DFT results

When tetragonal Ni5Pd3 in #139 is calculated with PET-OMat-S (machine-learned potential), the atomic volume is 12.6 Å^3/atom. We ran GGA-PBEsol on trigonal Si6CGe5 in #156 (+1.6% isotropic strain within the (0001) plane) and found that its DOS near EF (about ±0.4 eV) is 0.089 states/eV per atom. In experiments on Ge (Fd-3m), the volume is 22.63 Å³/atom (298 K, diffraction). We ran PBE+SOC on Ge-I and found that its atomic volume is 24.7 Å^3/atom. We ran rev-vdW-DF2 on trigonal W2SeTe3 in #156 (at a pressure of 2 GPa) and found that its atomic volume is 23.9 Å^3/atom. We ran GGA-PBE on monoclinic HfZr3O8 in #15 (remark: doubtful: it includes the strain energy of another functional's geometry) and found that its energy relative to the P-4m2 ordering is 0.518 meV atom⁻¹. Measurements on GaS (P63/mmc) find a volume of 21.57 Å³/atom (diffraction). When hexagonal GaS in #187 is calculated with PBE+D3(BJ), the atomic volume is 21.4 Å^3/atom. We ran PBE+U on orthorhombic KCoPbO4 in #62 and found that its enthalpy of formation is -1.36 eV/atom. We ran revPBE+D3(BJ) on SnGe3 in P3m1 (+1.5% biaxial strain in the (11-20) plane, other dimensions held) and found that its DOS near EF (about ±0.2 eV) is 0.073 states/eV per atom. We ran HSE on Ca3GeS in Pnma and found that its computed lowest direct bandgap is 1.232 eV. When ScInN2 in C2/m (+1.2% uniaxial strain along [001]) is calculated with GGA-PBE, the computed lowest direct bandgap is 1.457 eV. When WMoP2As2 in Cm (-1% uniaxial strain along [001]) is calculated with vdW-DF-cx, the DOS near EF (about ±0.2 eV) is 0.193 states/eV per atom, the energy difference ΔE with respect to the unstrained lattice is 1.055 meV atom⁻¹ and the uniaxial normal stress (compression negative) is -2.230 GPa. We ran rev-vdW-DF2 on rhombohedral Sn2SiC in #160 (at a pressure of 4 GPa) and found that its atomic volume is 19.2 Å^3/atom. When ZrTaVSi6 in P2 (+0.75% uniaxial strain along [010]) is calculated with r²SCAN, the DOS near EF (about ±0.2 eV) is 0.260 states/eV per atom, the energy difference ΔE with respect to the unstrained lattice is 0.982 meV atom⁻¹ and the uniaxial normal stress (compression negative) is 3.012 GPa. When tetragonal HfZrS4 in #88 is calculated with PBE0@PBE, the computed lowest direct bandgap is 3.007 eV. When Ti2GeSi3 in C2 is calculated with SevenNet-0 (machine-learned potential), the atomic volume is 14.7 Å^3/atom. We ran GGA-PBEsol on monoclinic Be5Fe2Al4 in #12 (+2.4% equibiaxial strain in (001), other strain components zero) and found that its computed bandgap energy is 0.00 eV. When orthorhombic Cu3Ag3Sn2 in #25 (+1% isotropic strain within the (001) plane) is calculated with PET-OMAD-S (machine-learned potential), the atomic volume is 16.2 Å^3/atom. We ran LDA on trigonal Ga6N3P2As in #156 and found that its DOS near EF (about ±0.4 eV) is 0.074 states/eV per atom. We ran AM05 on monoclinic LaLuTaNbO8 in #3 (-1% isotropic strain within the (010) plane) and found that its CBM effective mass is 2.35 m_e. When monoclinic Tl2BiSbSe4 in #12 (-2% isotropic strain within the (010) plane) is calculated with GGA-PBEsol, the lattice parameter a is 14.64 angstrom, the b lattice parameter is 4.258 angstrom, the c-axis lattice parameter is 7.125 angstrom, the theoretical density is 7.994 g/cc, the avg. NN distance rNN is 2.930 angstrom and the minimum distance from Se to its nearest neighbors is 2.853 angstrom. We ran GGA-PBE on tetragonal CoPd2Ni in #123 (+3% equibiaxial strain in (110), other strain components zero) and found that its computed bandgap energy is 0.00 eV. We ran PET-OMat-S+D3(BJ) (machine-learned potential) on monoclinic YAlGa2N4 in #6 and found that its enthalpy of formation is -0.99 eV/atom. We ran GGA-PBE on a 2D sheet of VTe2 and found that its work function is 4.56 eV. When InOF in Fddd (-0.75% biaxial strain in the (010) plane) is calculated with PET-OMat-S (machine-learned potential), the energy difference ΔE with respect to the unstrained lattice is 0.853 meV atom⁻¹ and the half-trace of the in-plane stress tensor (compression negative) is -1.378 GPa.